The (0001) surface of GaInO3 in R-3 (18.8 Å film) was studied in MACE-MPA-0+D3(BJ) (machine-learned potential), where its surface energy equals 1.55 J m⁻². Within MS2, a Ge(C) center in Hf4CN3 in Pm-3m (1 in 4) (remark: doubtful: it includes the strain energy of another functional's geometry) is found to have a ΔE_sub of 4.68 eV. Within DFT (r2SCAN), Zn2Cd2Se2STe in Pmm2 is found to have a mixing energy relative to Cd4Se2STe and Zn4Se2STe in the Pmm2 structure of 19.14 meV/atom. fcc cobalt metal was studied in MEAM (force field), where its isotropic shear modulus μ (Hill approximation) equals 88.35 GPa, its E_Hill equals 230.2 GPa, its C11 equals 279.4 GPa, its C12 equals 152.3 GPa, its C44 equals 110.2 GPa and its ν_H equals 0.303. When it is measured, the Young's modulus is 199.7 GPa (β (fcc), 298 K), the C11 is 225 GPa (298 K), the C12 is 160 GPa (298 K), the C44 is 92 GPa (298 K) and the Poisson's ratio is 0.337 (β (fcc), 298 K). When Co (P63/mmc) is measured, the shear modulus is 76.532 GPa. TiW2 (001) in Fmmm (6.7 Å film) was studied in DFT (PBE), where its electronic density of states near the Fermi level (within about 0.2 eV) equals 1.034 states/eV per atom. A sheet of W4TeS7 was studied in DFT (PBEsol) (remark: doubtful), where its electron affinity χ equals 5.54 eV. Within DFT (PBEsol), δ-tungsten mononitride is found to have an electronic density of states near the Fermi level (within about 0.2 eV) of 0.491 states/eV per atom and a mean Fermi speed of 7.372 10⁵ m/s. Within hybrid DFT (HSE06), Cd2AsCl (11-20) in P3m1 (4.4 Å film) is found to have a theoretical bandgap energy of 2.55 eV. Within SevenNet-0 (machine-learned potential), HfZrMo2W2 in Imm2 is found to have a polycrystalline transverse sound velocity of 1.835 km/s and a Debye temperature Θ_D from the average sound velocity of 234.0 K. A neutral Rh-on-Al antisite (next to 2 Ir and 6 Rh) in IrRh2Al3 in Cmmm (24-atom cell, from the pure elements) was studied in MACE-MPA-0 (machine-learned potential), where its E_form equals 2.88 eV. MgZn3O4 (010) in Cm (4.9 Å film) was studied in DFT (PBEsol), where its average nearest-neighbour interatomic distance equals 1.897 Å, its z_max − z_min of the slab's atomic positions equals 3.286 Å and its shortest nearest-neighbor distance equals 1.858 Å. Mg3Zn2HgO6 (100) in C2 (4.9 Å film) was studied in DFT (PBEsol), where its valence band maximum below the vacuum level equals 5.76 eV. Ir2SbAsS2 (001) in P21 (11.8 Å film) was studied in DFT (PBEsol), where its average nearest-neighbour interatomic distance equals 2.363 Å, its z_max − z_min of the slab's atomic positions equals 10.58 Å and its shortest nearest-neighbor distance equals 2.227 Å. monoclinic copper difluoride was studied in DFT (PBEsol), where its atomic volume equals 11.2 Å³/atom. In the lab, it shows a volume of 11.57 Å³/atom (diffraction). Within r2SCAN+D3(BJ), a P(S) center (next to 3 Mo) in TiMoS4 in P-6m2 (1 in 16) is found to have a ΔE_sub of 1.82 eV. CoAl5 in P2/m was studied in DFT (PBEsol), where its Debye temperature Θ_D from the average sound velocity equals 547.0 K.